Simulation summary

Sc₂C in No. 166 was studied in LDA, where its atomic volume equals 16.7 Å³ per atom.
Within revPBE0, InGa₅Sb₆ in No. 156 is found to have an atomic volume of 30.3 Å³ per atom.
Within HSE06, ZnSc₂InN in No. 123 is found to have an atomic volume of 16.8 Å³ per atom.
Within rMS-RPBEl, Ag2InCl3 in Immm (remark: doubtful: it relaxed to a cell whose proportions differ from the given one's by over 8%) is found to have an atomic volume of 28.0 Å³ per atom.
Within rMS-RPBEl, CdRhNiSn in F-43m is found to have an atomic volume of 15.8 Å³ per atom.
Within r2SCAN+D4, ordered CaZn₀.₅Cd₁.₅GaAl in No. 5 is found to have an atomic volume of 21.2 Å³ per atom.
ordered Si₀.₅Ge₀.₅ in No. 45 was studied in PET-OMat-S (machine-learned potential), where its atomic volume equals 20.0 Å³ per atom.
In the lab, AgAlO2 (P63/mmc) shows a volume of 11.09 Å³/atom (diffraction). Within HSE06, AgAlO₂ in No. 122 is found to have an atomic volume of 12.7 Å³ per atom.
RhNiZn2 in P4/mmm was studied in PBEsol, where its atomic volume equals 12.4 Å³ per atom.
Sc₂AsSe in No. 12 was studied in HSE03, where its atomic volume equals 20.4 Å³ per atom.
Experimentally, unstrained Mg2Si (Fm-3m) has a volume of 21.34 Å³/atom (diffraction). Within SevenNet-0+D3(BJ) (machine-learned potential), antifluorite Mg₂Si (+1% biaxial strain in the (111) plane) is found to have an atomic volume of 20.9 Å³ per atom.
Zr₃Mo₃N₄ in No. 155 was studied in HSE06, where its atomic volume equals 12.5 Å³ per atom.
ScAlN2 in R3m (at 8 GPa) was studied in LDA, where its atomic volume equals 11.5 Å³ per atom.
Within PBEsol, Zr₂ZnAl₃ in No. 166 is found to have an atomic volume of 17.0 Å³ per atom.
Sr₂SnS₃Se in No. 40 was studied in r2SCAN+rVV10, where its atomic volume equals 27.7 Å³ per atom.
Within PBEsol, YTaN₂ in No. 194 is found to have an atomic volume of 11.8 Å³ per atom.